DFT results

Q: What does revPBE give for ordered Zr0.25Ti0.75O2 (#8) (-3% (100) biaxial strain)?
A: The theoretical E_g^dir is 2.972 eV.

Q: What does DFT (r2SCAN) give for ClCsO3 (#62) (remark: doubtful)?
A: The CBM effective mass is 2.41 mₑ.

Q: What does DFT (r2SCAN) give for BaCaHfZrO6 (I-4) (+1% biaxial strain in the (100) plane) (remark: doubtful)?
A: The hole eff. mass (directional harmonic avg.) is 1.369 mₑ.

Task: estimate the DFT (r2SCAN) result for Al2As2InN (#44).
Answer: D_calc 4.687 g/cc, avg. NN distance r_NN 2.258 Å, unit-cell edge length a 3.747 Å, b-axis length 3.926 Å, c lattice constant 16.02 Å and mean bond length between the N site and its 4 nearest neighbours 2.151 Å

Task: estimate the DFT (r2SCAN) result for VSi (Amm2).
Answer: volume per atom 12.9 Å3/atom

Q: What does WC give for L21 Cu2InLa (uniaxial strain ε = -4.5% along [111])?
A: The electronic density of states near the Fermi level (within about 0.2 eV) is 0.366 states/eV per atom, the ⟨v_F⟩ is 5.151 10⁵ m/s, the E_strain is 15.62 meV per atom and the stress along the uniaxial loading direction (positive for tension) is -6.188 GPa.

Task: estimate the DFT (r2SCAN) result for ordered TiVSi1.5Ge0.5 (#6).
Answer: volume per atom 14.2 Å3/atom

Task: estimate the DFT (r2SCAN) result for Bi2Te3 (#166).
Answer: theoretical E_gap 0.47 eV
Measurements on it find a band gap of 0.15 eV (rhombohedral tetradymite, spectroscopy).

Q: What does DFT (r2SCAN) give for ordered Hf0.5Ti0.5MoSi4 (#6)?
A: The minimum first-shell distance around Ti is 2.569 Å and the longest Ti bond length in the first coordination shell is 2.827 Å.

Task: estimate the DFT (PBEsol) result for tetragonal HfO2 (uniaxial strain ε = +1.6% along [100]).
Answer: volume per atom 11.0 Å3/atom
In experiments on unstrained HfO2 (P21/c), the volume is 11.53 Å³/atom (diffraction).

Q: What does DFT (PBEsol) give for rhombohedral Sb (R-3m) (remark: doubtful)?
A: The electronic density of states near the Fermi level (within about 0.4 eV) is 0.182 states/eV per atom.

Task: estimate the GFN1-xTB (tight binding) result for Ag3Br2I (#164).
Answer: lowest q = 0 optical phonon frequency ν_opt (minus sign if imaginary) 38.31 cm⁻¹

Task: estimate the DFT (PBEsol) result for ordered Hf0.5Ti0.5GeO4 (#6).
Answer: unit-cell edge length a 6.004 Å, b-axis length 3.776 Å, c lattice constant 8.905 Å, D_calc 4.109 g/cc, avg. NN distance r_NN 1.814 Å and cell angle beta (conventional cell) 90.06 deg

Q: What does DFT (PBEsol) give for NbO8TiZr2 (#82)?
A: The volume per atom is 10.8 Å3/atom.

Q: What does DFT (PBE) give for Cd3ZnS4 (Pm) (-0.5% biaxial strain in the (001) plane)?
A: The theoretical E_gap is 1.24 eV.

Q: What does PET-OMat-S (machine-learned potential) give for Ag3Co3Sb2 (#99)?
A: The bulk elastic modulus is 74 GPa.

Q: What does DFT (LDA) give for a sheet of Tl2ClI (remark: doubtful)?
A: The VBM depth below vacuum is 4.82 eV.

Task: estimate the DFT (PBE) result for ordered Si0.5Ge0.5 (#51) (uniaxial strain ε = -0.8% along [001]).
Answer: volume per atom 22.0 Å3/atom

Task: estimate the DFT (PBEsol) result for Ag3O4V (#15) (-1.5% (001) biaxial strain).
Answer: CBM effective mass 1.22 mₑ

Q: What does DFT (PBE) give for MgO (P42/mnm) (-2% uniaxial strain along [001])?
A: The hole eff. mass (directional harmonic avg.) is 2.080 mₑ, the E_strain is 2.179 meV per atom and the stress along the uniaxial loading direction (positive for tension) is -2.721 GPa.

Q: What does DFT (PBE) give for A15 GeMo3?
A: The electronic density of states near the Fermi level (within about 0.2 eV) is 0.542 states/eV per atom.

Q: What does DFT (LDA) give for rock salt CSn?
A: The volume per atom is 13.4 Å3/atom.

Q: What does DFT (PBE) give for CuTa (#166)?
A: The formation energy from the elements is 0.26 eV per atom.

Q: What does DFT (LDA) give for NbTaSi2 (P4/mmm)?
A: The electronic density of states near the Fermi level (within about 0.2 eV) is 0.663 states/eV per atom and the ⟨v_F⟩ is 5.493 10⁵ m/s.

Q: What does SevenNet-l3i5 (machine-learned potential) give for CsCl-type PtSc?
A: The volume per atom is 18.1 Å3/atom.
In the lab, it shows a volume of 17.48 Å³/atom (diffraction).

Q: What does DFT (PBEsol) give for hcp Sc (P63/mmc) (+1.5% biaxial strain in the (10-10) plane)?
A: The electronic density of states near the Fermi level (within about 0.2 eV) is 2.000 states/eV per atom, the ⟨v_F⟩ is 2.329 10⁵ m/s, the E_strain is 4.009 meV per atom and the avg. in-plane stress (+ = tension) is 1.631 GPa.

Q: What does DFT (r2SCAN) give for PdPtGe2 (Pmc21) (remark: doubtful: it includes the strain energy of another functional's geometry)?
A: The formation energy from the elements is -0.46 eV per atom.

Q: What does DFT (PBE) give for O4VW (#14) (+0.8% (010) biaxial strain)?
A: The longest W bond length in the first coordination shell is 1.990 Å and the ε_zz (z normal to the (010) plane) is -0.946 %.

Task: estimate the PBE+D3(BJ) result for AsClV (#38) (uniaxial strain ε = -1.6% along [001]).
Answer: net magnetic moment μ 0.00 Bohr magnetons per atom

Task: estimate the DFT (PBEsol) result for cubic O3SrTi (#221).
Answer: D_calc 5.152 g/cc, avg. NN distance r_NN 2.109 Å, unit-cell edge length a 3.896 Å and mean bond length between the Sr site and its 12 nearest neighbours 2.755 Å
When it is measured, the density is 5.123 g/cm³ (298 K) and a = 3.905 Å (cubic perovskite, single crystal, XRD).

Task: estimate the DFT (PBE) result for Au4F3N3 (#5).
Answer: formation energy from the elements 0.40 eV per atom

Q: What does DFT (PBE) give for Al2O6SrTi (#155)?
A: The formation energy from the elements is -2.80 eV per atom.